monoclinic InCu$_3$O$_2$ (space group P2)
functional: DFT-PBE
formation enthalpy: -0.4 eV per atom

tetragonal Zn$_4$TeSe$_2$S (space group P$\bar{4}$2m)
functional: DFT-PBEsol
formation enthalpy: -0.6 eV per atom

monoclinic Ge$_3$Sn$_3$N$_8$ (space group C2)
functional: DFT-r2SCAN
remark: doubtful: it includes the strain energy of another functional's geometry
formation enthalpy: 0.1 eV per atom

monoclinic Ni$_2$PAs (space group C2/m)
functional: DFT-r2SCAN
remark: doubtful: it includes the strain energy of another functional's geometry
formation enthalpy: -0.4 eV per atom

monoclinic W$_2$Mo$_2$S$_7$Se (space group Pm)
functional: PBE+D3(BJ)
formation enthalpy: -0.9 eV per atom

TaMo3S8 (space group Imm2)
functional: PBE+D3(BJ)
formation enthalpy: -1.0 eV per atom

monoclinic SnPb$_2$Si$_3$Ge$_6$ (space group Cm)
functional: PET-OMAD-S (machine-learned potential)
formation enthalpy: 0.2 eV per atom

HfTiNbN3 (space group Imm2)
functional: DFT-PBE
remark: doubtful: it includes the strain energy of another functional's geometry
formation enthalpy: -1.5 eV per atom

monoclinic HfZrGe$_2$O$_8$ (space group Cm)
functional: DFT-PBE
remark: doubtful: it includes the strain energy of another functional's geometry
formation enthalpy: -2.5 eV per atom

monoclinic Al$_6$P$_2$SbAs$_3$ (space group Cm)
functional: PET-OMAD-S (machine-learned potential)
formation enthalpy: -0.4 eV per atom

Al2PAs (space group P3m1)
functional: SevenNet-l3i5 (machine-learned potential)
formation enthalpy: -0.6 eV per atom

monoclinic SnMoS$_4$ (space group Cm), 2D sheet, 1 layer
functional: MACE-MPA-0 (machine-learned potential)
remark: doubtful: it includes the strain energy of another functional's geometry
formation enthalpy: -0.3 eV per atom

anti-rutile dititanium nitride
functional: WC
remark: doubtful: it includes the strain energy of another functional's geometry
formation enthalpy: -1.6 eV per atom
lab value: formation enthalpy = -397.4 kJ/mol (handbook value quoted as experimental)

trigonal InAl$_2$P$_3$ (space group P3m1), 2D sheet, 1 layer
functional: DFT-r2SCAN
remark: doubtful: it includes the strain energy of another functional's geometry
formation enthalpy: 0.2 eV per atom

CsKRb2I2Br2 (space group I-4m2)
functional: PET-OMat-S+D3(BJ) (machine-learned potential)
formation enthalpy: -1.8 eV per atom

Cu2ZrP2 (space group P-3m1)
functional: MS2
remark: doubtful: it includes the strain energy of another functional's geometry
formation enthalpy: -0.6 eV per atom

hexagonal TiMoGe$_2$ (space group P$\bar{6}$m2)
functional: DFT-PBE
formation enthalpy: -0.2 eV per atom

monoclinic ScInGaAlS$_6$ (space group Cm)
functional: DFT-PBEsol
formation enthalpy: -1.0 eV per atom

alpha-CTa2 (space group P-3m1)
functional: PET-OMAD-S (machine-learned potential)
formation enthalpy: -0.6 eV per atom
lab value: formation enthalpy = -51 kcal/mol (298 K)

trigonal GaAl$_2$Sb$_3$ (space group P3m1)
functional: PET-OMAD-S (machine-learned potential)
formation enthalpy: -0.1 eV per atom

tetragonal Ti$_2$CN (space group P4/mmm)
functional: DFT (LDA)
remark: doubtful: it includes the strain energy of another functional's geometry
formation enthalpy: -1.7 eV per atom

alpha-dicobalt silicide
functional: PET-OMat-S (machine-learned potential)
formation enthalpy: -0.5 eV per atom
lab value: formation enthalpy = -27.6 kcal/mol (298 K, listed as formation energy)

TaV2MoO6 (space group R3)
functional: DFT-PBEsol
remark: doubtful
formation enthalpy: -2.2 eV per atom

orthorhombic HfZrAs$_4$ (space group Pmn2$_1$)
functional: PET-OMat-S (machine-learned potential)
formation enthalpy: -0.8 eV per atom

tetragonal IrPd$_2$NiGe$_2$ (space group P4/nmm)
functional: DFT-PBEsol
formation enthalpy: -0.4 eV per atom

cubic NiPdAl$_4$O$_8$ (space group F$\bar{4}$3m)
functional: revPBE
remark: doubtful: it includes the strain energy of another functional's geometry
formation enthalpy: -1.9 eV per atom

Bi4Sb2Te9, sheet
functional: PET-OMAD-S (machine-learned potential)
formation enthalpy: -0.2 eV per atom

Mg2HfZrTi2O10 (space group Cm)
functional: SCAN
remark: doubtful: it includes the strain energy of another functional's geometry
formation enthalpy: -3.5 eV per atom

cubic NiH (nickel hydride) (space group Fm$\bar{3}$m)
functional: DFT-PBEsol
formation enthalpy: -0.1 eV per atom
lab value: formation enthalpy = -4.4 kJ/mol

rhombohedral ZnCd$_5$S$_2$Se$_4$ (space group R3)
functional: DFT-PBE
remark: doubtful: it includes the strain energy of another functional's geometry
formation enthalpy: -0.6 eV per atom

half-Heusler VFeSb
functional: DFT-PBEsol
formation enthalpy: -0.3 eV per atom

orthorhombic Al$_2$In$_2$P$_2$AsSb (space group Pmm2)
functional: DFT-PBEsol
formation enthalpy: -0.3 eV per atom